Calculated properties

hybrid DFT (HSE06) predicts that Be3ZnTe2S2 (Cmm2) has a theoretical bandgap energy of 2.18 eV.

DFT-PBEsol gives NbRuGe (#187) a theoretical bandgap energy of 0.00 eV.

HSE06+D3 predicts that a sheet of SiP (#166) (layer count 1) has a theoretical bandgap energy of 2.47 eV. Experiment gives bulk SiP (Cmc21) a band gap of 1.71 eV.

MS1 predicts that a Mg2RhAu(110) slab (#225) (4.5 Å slab) has a theoretical bandgap energy of 0.00 eV.

HISS gives an Ag5Se(10-10) slab (#189) (8.7 Å slab) a theoretical bandgap energy of 0.00 eV.

hybrid DFT (HSE06) gives Rb3K3Cd6As4P2 (#12) a theoretical bandgap energy of 0.63 eV.

HSEsol gives Nb2Mo3 (#166) a theoretical bandgap energy of 0.00 eV.

DFT-PBEsol gives a FeVO4-IV(001) slab (4.8 Å slab) (remark: not the ground state; doubtful) a theoretical bandgap energy of 0.40 eV. When bulk FeVO4 (P-1) is measured, the optical gap is 2.1 eV.